Task: estimate the DFT (PBE) result for RbGaF4 (space group I-4m2).
Answer: mean electronic relative permittivity 1.946, long-wavelength refractive index (mean over directions) 1.395 and birefringence (extraordinary less ordinary index) 0.004

Q: What does DFT (PBE) give for Hf₂N₂O (space group Cmc2₁)?
A: The mean electronic relative permittivity is 4.229 and the long-wavelength refractive index (mean over directions) is 2.057.

Task: estimate the DFT-LDA result for wurtzite AlSb (space group P6₃mc) (remark: doubtful).
Answer: mean electronic relative permittivity 11.59
Experimentally, AlSb (zincblende, F-43m) has an electronic permittivity of 10.24 (from refractive index).

Q: What does DFT (PBEsol) give for Cd₂ZnS₂Se (space group Imm2) ([010] axis strained by -3.6%, remaining dimensions unchanged) (remark: doubtful)?
A: The mean electronic relative permittivity is 6.739 and the long-wavelength refractive index (mean over directions) is 2.596.

Q: What does DFT-LDA give for SrHBr (space group P4/nmm)?
A: The mean electronic relative permittivity is 4.122, the long-wavelength refractive index (mean over directions) is 2.030 and the birefringence (extraordinary less ordinary index) is 0.015.

Task: estimate the DFT (PBEsol) result for MgMoO4 (space group I41/amd).
Answer: mean electronic relative permittivity 3.593, long-wavelength refractive index (mean over directions) 1.896 and birefringence (extraordinary less ordinary index) 0.046
As measured, MgMoO4 (C2/m) has a refractive index of 1.83 (powder, at 589 nm, middle principal value, grain immersion in white light).

Task: estimate the DFT (PBEsol) result for NaCl-type KI.
Answer: mean electronic relative permittivity 2.950, long-wavelength refractive index (mean over directions) 1.718 and birefringence (extraordinary less ordinary index) 0.000
As measured, it has an electronic permittivity of 2.7 (cubic) and a refractive index of 1.677 (cubic, at 589 nm, 298 K).

Q: What does DFT (PBEsol) give for the scandium copper indium oxide ScCu₂InO₄ (space group C2/m) ([001] axis strained by +3%, remaining dimensions unchanged) (remark: doubtful)?
A: The mean electronic relative permittivity is 5.707 and the long-wavelength refractive index (mean over directions) is 2.389.

Q: What does r2SCAN meta-GGA give for 3C-SiC?
A: The mean electronic relative permittivity is 6.522, the long-wavelength refractive index (mean over directions) is 2.554 and the birefringence (extraordinary less ordinary index) is 0.000.
When it is measured, the electronic permittivity is 6.52 and the refractive index is 2.6 (zincblende). When SiC (hexagonal (synthetic moissanite), P63mc) is measured, the size of the birefringence is 0.043 (single crystal, at 589 nm).

Task: estimate the DFT (PBEsol) result for α-PbO2-type SiO₂.
Answer: mean electronic relative permittivity 3.533 and long-wavelength refractive index (mean over directions) 1.879
In the lab, SiO2 (amorphous) shows an electronic permittivity of 2.098 (extrapolated from visible refractive index, refractive index dispersion). In the lab, SiO2 (amorphous, silica glass) shows a refractive index of 1.459 (fibre).

Task: estimate the DFT-LDA result for hexagonal La₂O₃ (space group P3̄m1) (uniaxial [0001] strain of +2%).
Answer: mean electronic relative permittivity 4.758, long-wavelength refractive index (mean over directions) 2.181 and birefringence (extraordinary less ordinary index) -0.037
In the lab, unstrained La2O3 (P-3m1) shows an electronic permittivity of 4 (from refractive index squared) and a refractive index of 2.03 (at 589 nm, only one index listed).

Task: estimate the AM05+U result for the cadmium zinc sulfide CdZnS₂ (space group P3m1).
Answer: mean electronic relative permittivity 5.771 and long-wavelength refractive index (mean over directions) 2.402

Q: What does DFT (PBEsol) give for the zinc tin oxide ZnSnO₃ (space group R32) (under an applied pressure of 2.5 GPa) (remark: doubtful)?
A: The mean electronic relative permittivity is 4.807 and the long-wavelength refractive index (mean over directions) is 2.192.

Task: estimate the DFT (PBEsol) result for Ga2Al2PAs3 (space group P-4m2) (+0.5% biaxial strain in the (001) plane) (remark: doubtful).
Answer: mean electronic relative permittivity 10.96 and long-wavelength refractive index (mean over directions) 3.311

Q: What does DFT (PBEsol) give for zinc-blende ZnS (space group F4̄3m) (under an applied pressure of 3 GPa)?
A: The mean electronic relative permittivity is 6.054, the long-wavelength refractive index (mean over directions) is 2.461 and the birefringence (extraordinary less ordinary index) is 0.000.
In the lab, ZnS (cubic, F-43m) at ambient pressure shows a refractive index of 2.35 (at 633 nm, bulk, mean index). In the lab, ZnS (sphalerite, F-43m) at ambient pressure shows an electronic permittivity of 5.2. In the lab, ZnS (wurtzite, P63mc) at ambient pressure shows a size of the birefringence of 0.02.

Task: estimate the DFT-LDA result for AlAsO₄ (space group I4̄) (uniaxial [001] strain of -3%).
Answer: mean electronic relative permittivity 2.474, long-wavelength refractive index (mean over directions) 1.573 and birefringence (extraordinary less ordinary index) -0.003
Experiment gives unstrained AlAsO4 (trigonal, P3121) a refractive index of 1.596 (at 589.6 nm).

Task: estimate the r2SCAN meta-GGA result for HfSnO4 (space group Cmmm) (+3% biaxial strain in the (001) plane, other dimensions held).
Answer: mean electronic relative permittivity 4.349

Task: estimate the DFT (PBEsol) result for the scandium gallium nitride Sc₄GaN₅ (space group Immm) (remark: doubtful).
Answer: mean electronic relative permittivity 10.76 and long-wavelength refractive index (mean over directions) 3.280

Q: What does DFT (PBE) give for the indium scandium nitride In₃ScN₄ (space group P4̄3m) (remark: doubtful)?
A: The mean electronic relative permittivity is 7.599.

Q: What does r2SCAN meta-GGA give for Ti2Si3C5 (space group P3m1) (+1% uniaxial strain along [0001])?
A: The mean electronic relative permittivity is 10.39 and the long-wavelength refractive index (mean over directions) is 3.224.

Q: What does DFT (PBEsol) give for the cesium copper oxide CsCuO₂ (space group Cmcm) (ε_biax = -0.75% in the (001) plane) (remark: doubtful)?
A: The mean electronic relative permittivity is 4.099 and the long-wavelength refractive index (mean over directions) is 2.025.

Q: What does DFT-LDA give for lithium niobite (LiNbO₂)?
A: The mean electronic relative permittivity is 8.609 and the long-wavelength refractive index (mean over directions) is 2.934.

Task: estimate the PBE+D3(BJ) result for W2S3Se (space group P3m1) (+1% biaxial strain in the (0001) plane) (remark: doubtful).
Answer: mean electronic relative permittivity 12.17 and long-wavelength refractive index (mean over directions) 3.488

Task: estimate the DFT (PBEsol) result for delafossite CuRhO₂ (space group R3̄m) (ε_biax = +1.5% in the (0001) plane) (remark: doubtful).
Answer: mean electronic relative permittivity 11.82 and long-wavelength refractive index (mean over directions) 3.439

Q: What does DFT (PBE) give for the lithium tantalum niobium sulfide Li₂TaNbS₆ (space group R3) (ε_biax = +2% in the (0001) plane) (remark: doubtful)?
A: The mean electronic relative permittivity is 14.00 and the long-wavelength refractive index (mean over directions) is 3.742.

Q: What does DFT (PBEsol) give for HfSiC₂ (space group P6₃mc) (fixed TiSiC₂ cell) (remark: doubtful)?
A: The mean electronic relative permittivity is 12.96 and the long-wavelength refractive index (mean over directions) is 3.599.

Q: What does r2SCAN+D3(BJ) give for the yttrium scandium aluminum nitride YSc₂AlN₄ (space group I4/mmm) (remark: doubtful)?
A: The mean electronic relative permittivity is 8.598 and the long-wavelength refractive index (mean over directions) is 2.932.

Q: What does DFT (PBEsol) give for the scandium indium nitride Sc₂InN₃ (space group P3̄m1)?
A: The mean electronic relative permittivity is 9.667.

Task: estimate the r2SCAN+D3(BJ) result for cryolite-type Na₃ScCl₆.
Answer: mean electronic relative permittivity 2.725

Q: What does DFT (PBEsol) give for Mg₄S₃Te (space group P3m1) (remark: doubtful)?
A: The mean electronic relative permittivity is 4.647 and the long-wavelength refractive index (mean over directions) is 2.156.

Task: estimate the r2SCAN+D3(BJ)-ATM result for WSSe (space group Pm) (ε_biax = -3.6% in the (001) plane) (remark: doubtful).
Answer: mean electronic relative permittivity 10.92 and long-wavelength refractive index (mean over directions) 3.305

Task: estimate the DFT (PBEsol) result for the scandium indium nitride ScInN₂ (space group R3̄m) (under an applied pressure of 8 GPa).
Answer: mean electronic relative permittivity 9.026, long-wavelength refractive index (mean over directions) 3.004 and birefringence (extraordinary less ordinary index) -0.087